First-principles data

Task: estimate the MACE-MPA-0 (machine-learned potential) result for ordered Cd0.5Hg0.5GeP1.5As0.5 (No. 1).
Answer: volume 24 Å3/atom

Task: estimate the GFN1-xTB (tight binding) result for PtRu9 (No. 187) (P = 2.5 GPa).
Answer: volume 14 Å3/atom

Q: What does MACE-MPA-0 (machine-learned potential) give for CoCr4GaS8 (No. 216)?
A: The K_0 is 60 GPa.

Q: What does MS1 give for Nb2WIrO8 (Imm2)?
A: The E_form is -2.0 eV per atom.

Task: estimate the WC result for Au2Cu (No. 63) ((001) plane strained biaxially by +2%, remaining dimensions unchanged).
Answer: density of states within about 0.2 eV of the Fermi energy 0.282 states/eV per atom

Q: What does r2SCAN+rVV10 give for NiGeS3 (P-31m)?
A: The ρ is 4.022 g/cm3, the average nearest-neighbor distance ⟨d_NN⟩ is 2.248 Å, the unit-cell parameter a is 5.877 Å, the c lattice constant is 6.280 Å and the average of the 6 shortest interatomic distances from the Ni site is 2.370 Å.

As measured, unstrained F3In (R-3c) has a volume of 15.19 Å³/atom (diffraction).
Task: estimate the r2SCAN result for F3In (No. 167) (biaxial ε_∥ = -2%, (0001) plane) (remark: doubtful: the pseudopotential, basis or grid may have caused an error).
Answer: volume 14 Å3/atom

Task: estimate the PBEsol result for ordered AgIn0.5Ga0.5S2 (No. 164).
Answer: Voigt–Reuss–Hill shear modulus 13.29 GPa, Hill Young's modulus E_H 37.38 GPa, elastic constant C11 80.89 GPa, elastic constant C12 38.49 GPa and elastic constant C13 45.91 GPa